Simulation summary

crystal & symmetry & system & theory & remark & result & experiment \\
\hline
Ba$_{3}$Sc$_{4}$O$_{9}$ & R$\bar{3}$ & - & DFT (PBEsol) & - & θ$_{D}$ from elastic constants 479.7 K & - \\
La$_{2}$CoRh$_{2}$Ni & C2/m & - & r2SCAN meta-GGA & - & density of states within about 0.2 eV of the Fermi energy 0.714 states/eV per atom & - \\
CaCu$_{2}$Sn & R$\bar{3}$m & on the lattice of CaPd2Sn & r2SCAN meta-GGA & - & mean nearest-neighbor separation 2.724 Å; average nearest-neighbor distance at the 10-coordinate Cu site 2.905 Å & - \\
Y2Pt3PdGa2 & P3m1 & - & PET-OMAD-S (machine-learned potential) & - & elastic stiffness coefficient c$_{44}$ 42.95 GPa; ν$_{H}$ 0.345; polycrystalline longitudinal elastic wave velocity v$_{l}$ 4.027 km/s; transverse sound velocity v$_{t}$ of the polycrystalline aggregate 1.960 km/s; θ$_{D}$ from elastic constants 249.0 K & - \\
orthorhombic PtSi & Pnma & -1.5% biaxial strain in the (100) plane & DFT (PBEsol) & - & volume 15 Å³ per atom & unstrained PtSi (Pnma): volume = 14.95 Å³/atom (diffraction) \\
BaLaAgS3 & Cmcm & - & DFT (PBEsol) & without LO-TO splitting & top zone-centre optical mode 270 1/cm & - \\
YSc$_{3}$In$_{2}$N$_{6}$ & P2/m & - & DFT (PBEsol) & - & average electron effective mass 0.26 mₑ & - \\
LaAg$_{2}$Ga$_{2}$ & I4/mmm & - & WC & - & density of states within about 0.2 eV of the Fermi energy 0.571 states/eV per atom & - \\